Compound & Symmetry & System & experiment & Theory & Remark & Result \\
\hline
cubic CrMn$_2$Co & Fm$\bar{3}$m, no. 225 & (110)-plane biaxial strain: +0.8% & - & PBEsol+DMFT & - & calculated band gap 0.00 eV \\
orthorhombic Ag$_3$CuRu$_2$ & Amm2, no. 38 & (001)-plane biaxial strain: -0.75% & - & DFT (LDA) & - & net magnetic moment 0.00 μB per atom \\
tetragonal CaAg$_6$Ge$_2$ & P4/mmm, no. 123 & - & - & PET-OMat-S (machine-learned potential) & - & volume 19.7 Å³ per atom \\
tetragonal Cs$_2$SnCl$_4$I$_2$ & I4/mmm, no. 139 & - & - & DFT (LDA) & - & reflectance at 589 nm 14.13 %; refractive index at 589 nm 2.177; extinction coefficient at 589 nm 0.221; refractive index at 193 nm 2.195; extinction coefficient at 193 nm 1.062 \\
HfZrTiVS8 & P2/m & on the lattice of HfZrTiSnS8 & - & r²SCAN+rVV10 & - & mean distance to the nearest neighbour 2.467 Å; mean distance from the V site to its 6 nearest neighbours 2.441 Å \\
triclinic C$_{10}$H$_8$Cl$_2$F$_2$N$_2$Pt & P$\bar{1}$, no. 2 & - & volume 11.95 Å³/atom (150 K, diffraction) & r²SCAN+D3(BJ)-ATM+SOC & - & volume 11.7 Å³ per atom \\
C16H10HgN4O2 & P-1 & - & - & M06-SX & - & calculated band gap 3.08 eV \\
tetragonal MnNiAl$_2$ & P4/mmm, no. 123 & - & - & DFT-PBEsol & - & volume 12.2 Å³ per atom \\
tetragonal CrAu$_6$In & P4/mmm, no. 123 & without spin polarization & - & rSCAN & doubtful: it includes the strain energy of another functional's geometry & energy relative to the ferromagnetic start 2572 meV per Cr atom \\
tetragonal CoNi$_4$Ag$_3$ & P4mm, no. 99 & - & - & v2-sregTM & - & net magnetic moment 0.51 μB per atom \\
AlAsSSe3 & P1 & +1.6% uniaxial strain along [010] & - & DFT-HSE06 & - & lattice constant a 5.942 Å; lattice constant b 6.115 Å; lattice constant c 6.214 Å; density 3.682 g/cm³; mean distance to the nearest neighbour 2.273 Å; shortest distance from As to its first shell of neighbours 2.189 Å \\
tetragonal NiAu$_7$ & I4/mmm, no. 139 & - & - & EAM (force field) & doubtful & volume 16.3 Å³ per atom \\
tetragonal CaMgTl$_2$Al & I$\bar{4}$m2, no. 119 & - & - & optB88-vdW & without LO-TO splitting & highest zone-center phonon frequency 238 cm⁻¹ \\
tetragonal Ti$_4$CuAl & P4/mmm, no. 123 & - & - & r²SCAN-L & doubtful: it includes the strain energy of another functional's geometry & formation energy -0.19 eV per atom \\
BaSr4La & Amm2 & - & - & DFT-HSE06 & - & density of states within about 0.2 eV of the Fermi level 1.209 states/eV per atom \\
orthorhombic Au$_7$Cu & Fmmm, no. 69 & - & - & DFT-PBEsol & - & density of states within about 0.2 eV of the Fermi level 0.278 states/eV per atom; shear modulus (Hill average) 23.81 GPa; Young's modulus (Hill average) 68.30 GPa; Poisson's ratio (Hill average) 0.434; longitudinal speed of sound in a polycrystal 3.348 km/s; transverse speed of sound in a polycrystal 1.142 km/s \\